* Y6MoO12 [R-3, No. 148], Ti_{Y} center, on 1 of 12 sublattice sites: r2SCAN (remark: doubtful: differences from other cells or methods may come from unequal k-meshes, smearings or other settings) max. atomic spin moment ms 0.570 μ_B
* Mn2ZnC [P63/mmc, No. 194], neutral Mn_{Zn} center, 32-site supercell: HSE06 (remark: doubtful: the result may have an error that comes from the set-up or the analysis) max. atomic spin moment ms 4.121 μ_B
* Ba3HfSn2O9 [P-3m1, No. 164], In_{Sn} center, on 1 of 6 sublattice sites: r2SCAN+D3(BJ) max. atomic spin moment ms 0.065 μ_B
* FeTa2O6 [C2/m, No. 12]: vdW-DF-cx max. atomic spin moment ms 3.584 μ_B; vs lab value: FeTa2O6 (P42/mnm): ordered moment 4.08 μB (for Fe)
* NaPrO2 [I41/amd, No. 141], (001) slab, 5.4 Å thick layer: PBEsol max. atomic spin moment ms 1.886 μ_B
* perovskite NaUO3: PBEsol max. atomic spin moment ms 0.840 μ_B; vs lab value: ordered moment 0.2 μB (for U, roughly, at a low temperature, by neutron diffraction, on a powder)
* SrCaAgBi [F-43m], Cd substituting for Ag, 1 in 8: r2SCANh max. atomic spin moment ms 0.520 μ_B
* Mg3Nb2O8 [C2/m, No. 12], Cl_{O} center (next to 1 Nb), on 1 of 16 sublattice sites: HSE06 (remark: doubtful: differences from other cells or methods may come from unequal k-meshes, smearings or other settings) max. atomic spin moment ms 0.325 μ_B
* Gd2Te3 [Pnma, No. 62], (100) slab, 11.9 Å thick layer: TASK max. atomic spin moment ms 6.800 μ_B
* Ca3FeN3 [Cmcm, No. 63], (001) slab, 7.4 Å thick layer: r2SCAN max. atomic spin moment ms 2.388 μ_B
* FePtCu [Imm2, No. 44], (100) slab, 4.0 Å thick layer: HSE06 (remark: doubtful: the result may have an error that comes from the set-up or the analysis) max. atomic spin moment ms 3.470 μ_B
* Fe3GaSn2 [P6/mmm, No. 191]: vdW-DF2 max. atomic spin moment ms 1.898 μ_B